Computed values

Task: estimate the DD-RSH-CAM result for PbGeI4 (space group C2/m).
Answer: calculated widest DOS gap near the Fermi level EF 3.014 eV and calculated gap between the highest occupied and lowest unoccupied levels 3.014 eV

Q: What does HSE06+D3(BJ) give for a neutral Se-on-I antisite defect (3-fold site) in Sb2SSeI2 (space group Pm) (24-site supercell)?
A: The calculated widest DOS gap near the Fermi level EF is 1.342 eV and the calculated gap between the highest occupied and lowest unoccupied levels is 0.000 eV.

In the lab, GaS (3-layer polytype, R-3m) shows a band gap of 2.55 eV (film, room-temperature photoluminescence).
Task: estimate the HSE06 result for gallium monosulfide (GaS) (space group R-3m).
Answer: calculated widest DOS gap near the Fermi level EF 2.415 eV and calculated gap between the highest occupied and lowest unoccupied levels 2.415 eV

Q: What does vdW-DF3-opt1 give for Pd incorporated on the Ge sublattice in half-Heusler PtTiGe (space group F-43m) (substitution level 1/8)?
A: The calculated widest DOS gap near the Fermi level EF is 0.301 eV and the calculated gap between the highest occupied and lowest unoccupied levels is 0.000 eV.

Task: estimate the HSE06 result for Al3GaP3As (space group Cm).
Answer: calculated widest DOS gap near the Fermi level EF 2.119 eV and calculated gap between the highest occupied and lowest unoccupied levels 2.119 eV

Q: What does M11 give for As incorporated on the S sublattice (next to 3 Cd and 1 Mg) in CdMgSSe (space group P3m1) (substitution level 1/8)?
A: The calculated widest DOS gap near the Fermi level EF is 2.527 eV, the calculated gap between the highest occupied and lowest unoccupied levels is 0.000 eV and the maximum local spin moment is 0.329 μ_B.

Task: estimate the SCAN0 result for Mn incorporated on the Cu sublattice in 2H delafossite copper aluminum dioxide (substitution level 1/8) (remark: doubtful).
Answer: calculated widest DOS gap near the Fermi level EF 1.456 eV

Q: What does HSE06 give for Ni incorporated on the Mn sublattice in MnLi2Br5 (space group Cm) (substitution level 1/4)?
A: The calculated widest DOS gap near the Fermi level EF is 1.271 eV, the calculated gap between the highest occupied and lowest unoccupied levels is 1.271 eV, the net μ_spin per cell is 3 μ_B and the maximum local spin moment is 4.013 μ_B.

Q: What does PBE0 give for a neutral Mn self-interstitial in MnFrO6At (space group P312) (27-site supercell) (remark: not the ground state)?
A: The calculated widest DOS gap near the Fermi level EF is 1.219 eV, the calculated gap between the highest occupied and lowest unoccupied levels is 1.219 eV, the net μ_spin per cell is 12 μ_B and the maximum local spin moment is 4.808 μ_B.

Q: What does HSE06 give for a neutral S vacancy (site 4 of 7) in Mg2Zn6S7Se (space group Cm) (32-atom cell)?
A: The calculated widest DOS gap near the Fermi level EF is 2.611 eV and the calculated gap between the highest occupied and lowest unoccupied levels is 2.611 eV.

Task: estimate the HSE06 result for Zr incorporated on the Sc sublattice (site 2 of 5) in scandium sesquitelluride (Sc2Te3) (space group P-1) (substitution level 1/16).
Answer: calculated widest DOS gap near the Fermi level EF 0.660 eV and calculated gap between the highest occupied and lowest unoccupied levels 0.000 eV

Q: What does HSE06 give for S incorporated on the O sublattice (4-fold site) in PdMg2O4 (space group Cmmm) (3.12% S doping)?
A: The calculated widest DOS gap near the Fermi level EF is 3.034 eV and the calculated gap between the highest occupied and lowest unoccupied levels is 3.034 eV.

Task: estimate the B3PW91 result for Zn substituting for In (site 1 of 2) in RbAcIn2Br6 (space group R3) (1 in 6) (remark: doubtful).
Answer: calculated widest DOS gap near the Fermi level EF 1.520 eV

Q: What does HSE06 give for HfSiC2 (space group P-4m2)?
A: The calculated widest DOS gap near the Fermi level EF is 0.486 eV and the calculated gap between the highest occupied and lowest unoccupied levels is 0.486 eV.

Task: estimate the r²SCAN result for Nb incorporated on the Ti sublattice (site 1 of 2) in Ti3GeO8 (space group P-4m2) (substitution level 1/12) (remark: doubtful: the moment doesn't fit the electron count, so bands are partly filled on this k-mesh).
Answer: calculated widest DOS gap near the Fermi level EF 2.398 eV and calculated gap between the highest occupied and lowest unoccupied levels 0.000 eV

When Cu2GaAlTe4 (alloy, I-42d) is measured, the band gap is 1.45 eV (nanostructure).
Task: estimate the mBEEF result for Cd substituting for Cu in Cu2GaAlTe4 (space group I-42m) (1 in 8).
Answer: calculated widest DOS gap near the Fermi level EF 0.432 eV and calculated gap between the highest occupied and lowest unoccupied levels 0.000 eV

Task: estimate the HSE06 result for In2Ga2PAs3 (space group Fmm2).
Answer: calculated widest DOS gap near the Fermi level EF 0.878 eV and calculated gap between the highest occupied and lowest unoccupied levels 0.878 eV

Q: What does HSE06 give for a neutral Cs monovacancy (12-fold site) in dicesium carbonate (Cs2CO3) (space group P21/c) (24-site supercell)?
A: The calculated widest DOS gap near the Fermi level EF is 4.765 eV, the calculated gap between the highest occupied and lowest unoccupied levels is 0.000 eV and the maximum local spin moment is 0.094 μ_B.

Task: estimate the r2SCAN+rVV10 result for S incorporated on the F sublattice (site 2 of 3) in CrK2OF5 (space group Cmcm) (10% S doping).
Answer: calculated widest DOS gap near the Fermi level EF 0.882 eV and calculated gap between the highest occupied and lowest unoccupied levels 0.882 eV

In experiments on ZnO2 (Pa-3), the band gap is 4.6 eV (nanostructure, optical absorption).
Q: What does r2SCAN+D4 give for In incorporated on the Zn sublattice in pyrite-type zinc dioxide (substitution level 1/16) (remark: doubtful)?
A: The calculated widest DOS gap near the Fermi level EF is 1.455 eV.

In the lab, undoped SnMnAg2S4 (monoclinic) shows a band gap of 2.0 eV.
Task: estimate the evGW@r2SCAN result for Pb incorporated on the Sn sublattice in SnMnAg2S4 (space group I-4) (substitution level 1/4).
Answer: calculated widest DOS gap near the Fermi level EF 0.847 eV and calculated gap between the highest occupied and lowest unoccupied levels 0.847 eV

Task: estimate the HSE06+D3(BJ) result for Bi3Sb9Se10Cl2Te6 (space group P1) (closely spaced dopants).
Answer: calculated widest DOS gap near the Fermi level EF 0.696 eV and calculated gap between the highest occupied and lowest unoccupied levels 0.000 eV

Task: estimate the LDA result for gamma-YPS.
Answer: calculated widest DOS gap near the Fermi level EF 4.854 eV and calculated gap between the highest occupied and lowest unoccupied levels 4.854 eV

Task: estimate the HSE06 result for Ag incorporated on the Mg sublattice (site 1 of 2) in CdMgTe2 (space group R3m) (substitution level 1/8).
Answer: calculated widest DOS gap near the Fermi level EF 1.958 eV and calculated gap between the highest occupied and lowest unoccupied levels 0.000 eV